DFT results

## wurtzite MgSe (P63mc), Sb substituting for Se, 1 in 24
HSE06 results
theoretical widest gap in the density of states around E_F: 1.524 eV
theoretical HOMO-LUMO energy gap ΔE_HL: 1.178 eV
total magnetic moment per cell: 1 Bohr magnetons
maximum atom-resolved spin moment: 0.444 Bohr magnetons
measured: undoped MgSe (zincblende, F-43m): band gap 4.0 eV

## Hf3N2O3 (Cm), P substituting for N (site 1 of 4), 1 in 8
GW (G0W0@r2SCAN) results
theoretical widest gap in the density of states around E_F: 3.747 eV
theoretical HOMO-LUMO energy gap ΔE_HL: 3.747 eV

## BiTeO3I (P2_1/c, no. 14), neutral Te on the I site (Te(I)), 24-atom cell
GW (G0W0@r2SCAN) results
theoretical widest gap in the density of states around E_F: 1.778 eV
theoretical HOMO-LUMO energy gap ΔE_HL: 1.609 eV

## Al3Ga2AsSb4 (P1, no. 1)
HSE06 results
theoretical widest gap in the density of states around E_F: 1.120 eV
theoretical HOMO-LUMO energy gap ΔE_HL: 1.120 eV

## ZnCdGeO4 (Cm, no. 8), neutral interstitial F atom (F(i)), 28-atom cell
HSE06 results
theoretical widest gap in the density of states around E_F: 2.082 eV
theoretical HOMO-LUMO energy gap ΔE_HL: 0.310 eV
total magnetic moment per cell: 1 Bohr magnetons
maximum atom-resolved spin moment: 0.211 Bohr magnetons

## ordered ReSe0.5Te1.5 (P-1, no. 2)
MGGAC results
theoretical widest gap in the density of states around E_F: 0.757 eV
theoretical HOMO-LUMO energy gap ΔE_HL: 0.757 eV

## GaInSSe (C2/m, no. 12), As on the S site (As(S)), 1 in 6
HSE06+D3(BJ) results
theoretical widest gap in the density of states around E_F: 1.328 eV
theoretical HOMO-LUMO energy gap ΔE_HL: 0.000 eV

## CsYCdBr6 (P312), neutral Br interstitial, 27-atom cell
HSE06 results
theoretical widest gap in the density of states around E_F: 2.442 eV
theoretical HOMO-LUMO energy gap ΔE_HL: 1.880 eV
total magnetic moment per cell: 1 Bohr magnetons
maximum atom-resolved spin moment: 0.385 Bohr magnetons

## Zn3Hg2SeTe4 (Cm, no. 8)
HSEsol results
theoretical widest gap in the density of states around E_F: 0.446 eV
theoretical HOMO-LUMO energy gap ΔE_HL: 0.446 eV

## Ga4ZnMgO8 (C2/m, no. 12), Cd on the Ga site (Cd(Ga)) (4-fold site), 1 in 8
GGA-PBEsol results
theoretical widest gap in the density of states around E_F: 1.489 eV
theoretical HOMO-LUMO energy gap ΔE_HL: 0.000 eV
measured: undoped Zn0.5Mg0.5Ga2O4 (alloy, spinel, Fd-3m): optical gap 4.75 eV (single crystal, optical absorption)

## beta-cobalt sulfate
revPBE0 results
remark: not the ground state
theoretical widest gap in the density of states around E_F: 5.698 eV
theoretical HOMO-LUMO energy gap ΔE_HL: 5.698 eV
maximum atom-resolved spin moment: 2.703 Bohr magnetons
measured: ordered moment 3.22 μB (for Co, 4.2 K, neutron diffraction)

## ramsdellite titanium dioxide (Pnma, no. 62), Zn on the Ti site (Zn(Ti)), 1 in 8
HSE06 results
theoretical widest gap in the density of states around E_F: 1.842 eV
theoretical HOMO-LUMO energy gap ΔE_HL: 1.842 eV
total magnetic moment per cell: 2 Bohr magnetons
maximum atom-resolved spin moment: 0.679 Bohr magnetons
measured: undoped TiO2 (phase not stated): band gap 3.1 eV (approximate)

## Mg7AuC12 (P1), close pair
HSE06 results
theoretical widest gap in the density of states around E_F: 0.922 eV
theoretical HOMO-LUMO energy gap ΔE_HL: 0.922 eV

## Na3InCl6 (R3)
r2SCAN+SOC results
theoretical widest gap in the density of states around E_F: 4.319 eV
theoretical HOMO-LUMO energy gap ΔE_HL: 4.319 eV

## Na2K2SSe (P4mm, no. 99), As on the S site (As(S)), 1 in 4
LDA results
theoretical widest gap in the density of states around E_F: 1.236 eV
theoretical HOMO-LUMO energy gap ΔE_HL: 0.000 eV

## TlRbC2O6 (R-3, no. 148)
HSE06 results
theoretical widest gap in the density of states around E_F: 3.377 eV
theoretical HOMO-LUMO energy gap ΔE_HL: 3.377 eV